First-principles data

With LDA, we obtain for rhombohedral Ni3Tl2SeS [R3m, #160] (remark: doubtful: it includes the strain energy of another functional's geometry) a formation energy per atom of -0.32 eV atom⁻¹. Calculations on orthorhombic YNi2Zn [Pmma, #51] (applied [100]–[001] shear of +1.2%) with r²SCAN yield an average DOS within approximately ±0.2 eV of the Fermi level of 0.673 states/eV per atom, an energy difference ΔE with respect to the unstrained lattice of 0.080 meV/atom and a shear stress σs of 0.199 GPa. Calculations on tetragonal Sc4SiGeO10 [I-4m2, #119] with HSE06 yield an a-axis length of 5.659 angstrom, a cell parameter along the c axis of 12.79 angstrom, a ρ of 3.571 g/cm³, a ⟨dNN⟩ of 1.845 angstrom, a minimum first-shell distance around Si of 1.643 angstrom and a longest Si–neighbour distance in the first coordination sphere of 1.643 angstrom. Calculations on cubic Mn4CoIr7Al4 [P-43m, #215] with r²SCAN (remark: doubtful: it includes the strain energy of another functional's geometry) yield a formation energy per atom of -0.73 eV atom⁻¹. Calculations on Cr3Si-type V3Pt with PET-OMat-S (machine-learned potential) yield a formation energy per atom of -0.43 eV atom⁻¹. With rVV10, we obtain for monoclinic C4H4O2 [P21, #4] a formation energy per atom of -0.36 eV atom⁻¹. With PBEsol, we obtain for monoclinic Si5Se5S [Cm, #8] an average DOS within approximately ±0.4 eV of the Fermi level of 0.325 states/eV per atom. Calculations on orthorhombic Ta6CrOsRu4 [Immm, #71] with PBEsol yield a calculated energy band gap of 0.00 eV. With PBEsol, we obtain for monoclinic Ag2HgSiSe3Te [Cm, #8] ((010)-plane biaxial strain: +1.5%) an average DOS within approximately ±0.2 eV of the Fermi level of 0.065 states/eV per atom, an energy difference ΔE with respect to the unstrained lattice of 2.715 meV/atom and a ⟨σ∥⟩ (tension positive) of 1.122 GPa. With r²SCAN, we obtain for tetragonal Nb2RuMo [P4/mmm, #123] an average DOS within approximately ±0.2 eV of the Fermi level of 0.421 states/eV per atom, an average Fermi velocity of 4.215 10⁵ m/s, a Poisson's ratio (Voigt–Reuss–Hill average) of 0.319, a longitudinal sound velocity vl (polycrystalline) of 6.163 km/s, a transverse sound velocity vt of the polycrystalline aggregate of 3.180 km/s and a Debye temperature ΘD from the average sound velocity of 418.6 K. Calculations on KPbTa2O6 [Fm-3m] (-2% uniaxial strain along [110]) with SevenNet-0 (machine-learned potential) yield an energy difference ΔE with respect to the unstrained lattice of 3.201 meV/atom and a uniaxial stress (tension positive) of -3.830 GPa. With LDA, we obtain for orthorhombic Hf7AlC2N2 [Pmm2, #25] ((001)-plane biaxial strain: +1.5%) an average DOS within approximately ±0.4 eV of the Fermi level of 0.506 states/eV per atom. Calculations on hexagonal TaW3S8 [P-6m2, #187] with rev-vdW-DF2 yield a cell volume per atom of 18.3 Å³ per atom. With r²SCAN+D3(BJ), we obtain for hexagonal BBr3 [P63/m, #176] (at a pressure of 8 GPa) an elastic stiffness c33 of 77.31 GPa, an elastic stiffness c44 of 15.52 GPa and a Poisson's ratio (Voigt–Reuss–Hill average) of 0.291. Calculations on rhombohedral Mg3CrO6 [R3, #146] (lattice fixed to that of Mg3MoO6) with r²SCAN yield an elastic stiffness c33 of 153.5 GPa, an elastic stiffness c44 of 19.35 GPa, a Poisson's ratio (Voigt–Reuss–Hill average) of 0.278, a longitudinal sound velocity vl (polycrystalline) of 6.052 km/s, a transverse sound velocity vt of the polycrystalline aggregate of 3.354 km/s and a Debye temperature ΘD from the average sound velocity of 509.2 K. Calculations on tetragonal CoNi2Pb [P4/mmm, #123] with SevenNet-l3i5 (machine-learned potential) (remark: without LO-TO splitting) yield an ω_max(Γ) of 216 1/cm. With PBEsol, we obtain for InAlB2P4 [P3m1] a formation energy per atom of -0.03 eV atom⁻¹. Calculations on cubic RhBiSe [P213, #198] (at a pressure of 3 GPa) with PBEsol yield a median optical transition energy of 1.856 eV. Calculations on tetragonal SmNiRuGe2 [I-4m2, #119] with HSE06 (remark: doubtful: the cell isn't fully relaxed) yield a cell volume per atom of 17.9 Å³ per atom. Calculations on cubic Laves phase Au2Pb ((001)-plane biaxial strain: -0.5%) with EAM (force field) yield a cell volume per atom of 21.0 Å³ per atom. When unstrained Au2Pb (Fd-3m) is measured, the volume is 20.75 Å³/atom (diffraction). Calculations on Al6BAs7 [R3m] (on the lattice of Al6BP7) with mBEEF yield a calculated energy band gap of 1.07 eV. Calculations on rhombohedral Pt2Ge3Se5 [R-3m, #166] (at a pressure of 6 GPa) with r²SCAN yield a dilatation ΔV/V of -5.986 %. With r²SCAN+rVV10, we obtain for MnNiS2 [P-4m2] a ρ of 4.605 g/cm³, a ⟨dNN⟩ of 2.182 angstrom, an a-axis length of 3.562 angstrom, a cell parameter along the c axis of 5.051 angstrom and an average of the 4 shortest interatomic distances from the Ni site of 2.182 angstrom. Calculations on trigonal Na2PtC6N6 [P-31m, #162] with PBEsol (remark: doubtful) yield a hole effective mass mh* harmonically averaged over directions of 3.427 m_e. With B3PW91, we obtain for trigonal Ga3AlPAs3 [P3m1, #156] a calculated lowest direct band-gap energy E_dir of 2.058 eV. Calculations on Sc6Bi2SbS3 [C2/m] with PBEsol yield a formation energy per atom of -1.37 eV atom⁻¹. Calculations on tetragonal Pd2NiSn [P4/mmm, #123] with TM yield a cell volume per atom of 14.8 Å³ per atom. With r²SCAN, we obtain for tetragonal Y2W [I4/mmm, #139] (at a pressure of 2 GPa) a dilatation ΔV/V of -3.575 %. Calculations on FePtF6 [P-31c] (spins ferromagnetic) with PBEsol yield an average DOS within approximately ±0.4 eV of the Fermi level of 0.409 states/eV per atom, a spin polarisation near the Fermi level of -95.67 % and a largest atomic spin magnetic moment of 3.693 μB. Calculations on orthorhombic Ag2PbS3 [Cmc21, #36] with HSE06 yield a calculated lowest direct band-gap energy E_dir of 0.258 eV. With MACE-MPA-0 (machine-learned potential), we obtain for Hf2TaVSi4 [Pmm2] a formation energy per atom of -0.32 eV atom⁻¹. With PBEsol, we obtain for monoclinic Sc2Cr2CSi2 [C2/m, #12] a cell volume per atom of 13.9 Å³ per atom.